Calculated properties

| formula | space group | case | experiment | functional | remark | calculated Eg [eV] |
|---|---|---|---|---|---|---|
| zinc-blende GaP | F-43m | - | band gap 2.25 eV (zincblende, 300 K) | PBE0@PBE | - | 2.86 |
| B3 BeTe | - | (110) biaxial strain, ε∥ = +3.6%, ε⊥ = 0 | unstrained BeTe (zinc blende, F-43m): band gap 2.8 eV (300 K, indirect, optical reflection) | HSEsol | - | 2.51 |
| antifluorite Li2S | Fm-3m | - | - | DFT (PBEsol) | - | 3.20 |
| wurtzite InN | P63mc | +3.6% biaxial strain in the (0001) plane | unstrained InN (P63mc): band gap 0.7 eV (300 K, direct) | HSE06+D3(BJ) | doubtful: the step to a band edge, which was taken from another method's bands, may not hold here | 0.45 |
| CaZn2P2 | P-3m1 | uniaxial strain ε = -1% along [0001] | - | LDA (VWN) | - | 0.66 |
| beta-cristobalite-like CO2 | - | - | - | PBE0@PBE | - | 10.79 |
| fluorite-type NbH2 | Fm-3m | - | - | MS2 | - | 0.00 |
| ZB InP | - | - | band gap 1.34 eV (zincblende, 300 K, direct) | WC | - | 0.55 |
| TiTaAl2 | I4/mmm | - | - | TPSS | - | 0.00 |
| GeO2 | I41/amd | - | GeO2 (rutile, P42/mnm): band gap 4.68 eV (10 K, optical absorption) | DFT-LDA | - | 2.73 |
| corundum-type Ga2O3 | - | pressurized to 12 GPa | Ga2O3 (α, corundum, R-3c) at ambient pressure: band gap 5.1 eV | GLLB-SC | - | 5.52 |
| K2Te | Fm-3m | -1% biaxial strain in the (001) plane | - | GW (G0W0@PBEsol) | - | 3.68 |